MgCd3Te4 (No. 156), -1% uniaxial strain along [1-100] by DFT (r2SCAN) -> cell volume per atom 34.8 Å³/atom
SiSe2 (No. 154) by DFT-PBEsol -> cell volume per atom 24.7 Å³/atom [experiment: SiSe2 (Ibam): volume = 28.28 Å³/atom (diffraction)]
L12 Pt3Sn (Pm-3m) by rVV10 -> cell volume per atom 17.4 Å³/atom [experiment: volume = 16.00 Å³/atom (diffraction)]
Rb2ZnSe2 (No. 72) by hybrid DFT (HSE06) -> cell volume per atom 32.8 Å³/atom
Ir4Sb4TeSe3 (No. 146) by DFT-PBEsol -> cell volume per atom 20.3 Å³/atom
LiOH (No. 40) by r2SCAN+rVV10 -> cell volume per atom 7.6 Å³/atom [experiment: LiOH (P4/nmm): volume = 9.08 Å³/atom (diffraction)]
ZrSn2O6 (No. 162) by DFT (r2SCAN) -> cell volume per atom 12.3 Å³/atom
Hf2GeSiO8 (No. 12) by r2SCAN+rVV10 -> cell volume per atom 10.5 Å³/atom